Calculated properties

## NaSnF2Cl (space group P21/m)
DFT (r2SCAN) results
volume: 19.0 Å³/atom

## SnNiCu2 (space group P4/mmm, no. 123), -3% uniaxial strain along [110]
r²SCAN+rVV10 results
volume: 13.1 Å³/atom
experimental value: unstrained SnNiCu2 (Fm-3m): volume = 13.26 Å³/atom (diffraction)

## PbSnGe4Si10 (space group Amm2, no. 38), -0.75% biaxial strain in the (010) plane
PET-OMAD-S (machine-learned potential) results
volume: 22.2 Å³/atom

## Si7GeSn6 (space group Imm2, no. 44), at 8 GPa
DFT (r2SCAN) results
volume: 23.8 Å³/atom

## MgScPt4Ga2 (space group Amm2)
DFT (r2SCAN) results
volume: 16.3 Å³/atom

## RuGe (space group C2/m, no. 12)
hybrid DFT (HSE06) results
volume: 15.0 Å³/atom

## YS (space group P6_3/mmc, no. 194), started as wurtzite
PET-OMat-S (machine-learned potential) results
volume: 25.8 Å³/atom
experimental value: YS (Fm-3m): volume = 20.65 Å³/atom (diffraction)

## Ag6TeO6 (space group R-3)
DFT (r2SCAN) results
volume: 14.3 Å³/atom

## C4H8N2OS (space group P2_1/c, no. 14)
HSE06+D3(BJ) results
volume: 9.8 Å³/atom
experimental value: volume = 10.29 Å³/atom (298 K, diffraction)

## Al2InVBa2S8 (space group P-42m, no. 111)
DFT (LDA) results
volume: 24.8 Å³/atom

## Cd2SiTe4 (space group I-42m, no. 121)
DFT-PBEsol results
volume: 33.3 Å³/atom

## TaSn2S2Se4 (space group Cm)
DFT (LDA) results
volume: 23.8 Å³/atom

## XeC2O4F2 (space group C2/m), at 3 GPa
PET-MAD-S 1.6+D3(BJ) (machine-learned potential) results
volume: 14.2 Å³/atom

## IrSr2O4 (space group P2/m, no. 10)
DFT (r2SCAN) results
volume: 16.8 Å³/atom
experimental value: IrSr2O4 (I41/acd): volume = 13.89 Å³/atom (diffraction)

## pyrochlore V2Lu2O7, at 4 GPa
DFT (r2SCAN) results
volume: 10.9 Å³/atom

## C15 Al2Ho
DFT-PBEsol results
remark: not the ground state
volume: 19.5 Å³/atom

## FeCuLuBaO5 (space group P4mm, no. 99), +1.5% uniaxial strain along [110]
MACE-MPA-0 (machine-learned potential) results
remark: not the ground state
volume: 13.6 Å³/atom
experimental value: unstrained FeCuLuBaO5 (P4mm): volume = 12.58 Å³/atom (diffraction)

## Ba2CdSe2F2 (space group P-4m2)
DFT (r2SCAN) results
volume: 25.1 Å³/atom

## GaIn3N2As2 (space group Cm, no. 8)
DFT-PBEsol results
volume: 19.6 Å³/atom

## ordered Cd0.5Zn0.5Te (space group Pna2_1, no. 33), -2.4% uniaxial strain along [001]
DFT (r2SCAN) results
volume: 31.4 Å³/atom

## AuAg3Sb4Te4 (space group P1, no. 1), Cm order
PET-OMat-S (machine-learned potential) results
volume: 29.3 Å³/atom

## BiBa3As4 (space group Immm, no. 71), +0.75% uniaxial strain along [001]
DFT-PBEsol results
volume: 32.8 Å³/atom

## AuSe (space group I4/m)
DFT (LDA) results
volume: 22.6 Å³/atom
experimental value: AuSe (C2/m): volume = 23.02 Å³/atom (diffraction)

## Si3N (space group Cmmm, no. 65), at 4.5 GPa
r²SCAN+rVV10 results
volume: 22.5 Å³/atom

## GaCo2Nb2P (space group I-42d, no. 122)
MACE-MPA-0 (machine-learned potential) results
volume: 15.2 Å³/atom

## Ga4Rh2Sc (space group R-3m, no. 166)
MACE-MPA-0 (machine-learned potential) results
volume: 16.5 Å³/atom

## InNi5Co4 (space group P4/mmm, no. 123)
DFT (r2SCAN) results
volume: 11.7 Å³/atom

## IrCu5 (space group R32)
hybrid DFT (HSE06) results
volume: 12.4 Å³/atom

## Pb6Ir7Y4 (space group Im-3m, no. 229)
r²SCAN+SOC results
volume: 20.5 Å³/atom

## Sn2CuSb3 (space group Cm, no. 8), -0.5% biaxial strain in the (001) plane
PET-OMat-S (machine-learned potential) results
volume: 32.4 Å³/atom

## PtCoMg4Ba2 (space group Amm2, no. 38), Amm2 order with 44% unlike pairs
DFT (r2SCAN) results
volume: 27.4 Å³/atom

## YBaSe2H (space group P4/mmm, no. 123)
hybrid DFT (HSE06) results
volume: 26.4 Å³/atom